Simulation summary

r2SCAN+rVV10 gives CuGeInS$_{4}$ (I$\bar{4}$, #82) (remark: without LO-TO splitting) a highest optical phonon frequency at Γ of 376 cm-1.
In the lab, Bi2GeTe4 (R-3m) shows a highest zone-centre phonon of 152 cm⁻¹ (single crystal, 300 K, Raman scattering). r2SCAN+rVV10 predicts that Bi$_{2}$GeTe$_{4}$ (P$\bar{3}$m1, #164) (remark: without LO-TO splitting) has a highest optical phonon frequency at Γ of 155 cm-1.
r2SCAN gives Ga$_{3}$Si$_{6}$Tc$_{5}$Zn (P$\bar{1}$, #2) (remark: without LO-TO splitting) a highest optical phonon frequency at Γ of 453 cm-1.
r2SCAN predicts that Br$_{2}$CaO$_{4}$ (Fddd, #70) (remark: without LO-TO splitting) has a highest optical phonon frequency at Γ of 718 cm-1.
r2SCAN predicts that zinc hexafluorostannate (R$\bar{3}$, #148) (remark: without LO-TO splitting) has a highest optical phonon frequency at Γ of 617 cm-1.
r2SCAN gives AgF$_{5}$MgPb (C2/c, #15) (remark: without LO-TO splitting) a highest optical phonon frequency at Γ of 545 cm-1.
r2SCAN+rVV10 predicts that Mg(ClO2)2 (Ccce) (remark: without LO-TO splitting) has a highest optical phonon frequency at Γ of 860 cm-1.
r2SCAN+rVV10 predicts that As2Te2IBr (P3m1) (remark: without LO-TO splitting) has a highest optical phonon frequency at Γ of 232 cm-1.
r2SCAN+rVV10 gives C$_{2}$O$_{7}$Ti$_{2}$ (P$\bar{1}$, #2) (remark: without LO-TO splitting) a highest optical phonon frequency at Γ of 1590 cm-1.
r2SCAN gives CsGeLuO$_{4}$ (Pna2$_{1}$, #33) (remark: without LO-TO splitting) a highest optical phonon frequency at Γ of 892 cm-1.
r2SCAN+rVV10 gives AlCsS$_{2}$ (C2/c, #15) (remark: without LO-TO splitting) a highest optical phonon frequency at Γ of 528 cm-1.
HSE06 predicts that CaFe2O4-type strontium yttrate (remark: without LO-TO splitting) has a highest optical phonon frequency at Γ of 622 cm-1.
r2SCAN gives Ba$_{2}$NdO$_{6}$Sb (R$\bar{3}$, #148) (remark: without LO-TO splitting) a highest optical phonon frequency at Γ of 741 cm-1.
r2SCAN+rVV10 predicts that potassium hexabromopalladate (I4/m, #87) (remark: without LO-TO splitting) has a highest optical phonon frequency at Γ of 257 cm-1.
HSE06 gives C$_{2}$Ca$_{2}$F$_{2}$KNaO$_{6}$ (P$\bar{3}$m1, #164) (remark: without LO-TO splitting) a highest optical phonon frequency at Γ of 1535 cm-1.
r2SCAN gives Al$_{7}$Mg$_{5}$N$_{18}$ScSi$_{5}$ (P1, #1) (remark: without LO-TO splitting) a highest optical phonon frequency at Γ of 1013 cm-1.
r2SCAN predicts that MoNbO$_{6}$Rb (Cc, #9) (remark: without LO-TO splitting) has a highest optical phonon frequency at Γ of 951 cm-1.
Experiment gives MgWO4 (P2/c) a highest zone-centre phonon of 916.8 cm⁻¹ (wolframite, single crystal, Raman scattering). r2SCAN gives wolframite-type MgWO4 (P2/c) (remark: without LO-TO splitting) a highest optical phonon frequency at Γ of 921 cm-1.
r2SCAN+rVV10 gives AgBaBr$_{6}$La (P$\bar{6}$, #174) (remark: without LO-TO splitting) a highest optical phonon frequency at Γ of 150 cm-1.
r2SCAN gives CdInLiS$_{2}$ (R3m, #160) (remark: without LO-TO splitting) a highest optical phonon frequency at Γ of 302 cm-1.
r2SCAN gives SmBiNb2O8 (C2) (remark: without LO-TO splitting) a highest optical phonon frequency at Γ of 789 cm-1.
r2SCAN gives delta-lithium aluminium oxide (remark: without LO-TO splitting) a highest optical phonon frequency at Γ of 654 cm-1.
r2SCAN gives KLiBeH4 (P63) (remark: without LO-TO splitting) a highest optical phonon frequency at Γ of 1736 cm-1.
r2SCAN+rVV10 predicts that defect chalcopyrite HgIn$_{2}$Te$_{4}$ (remark: without LO-TO splitting) has a highest optical phonon frequency at Γ of 178 cm-1.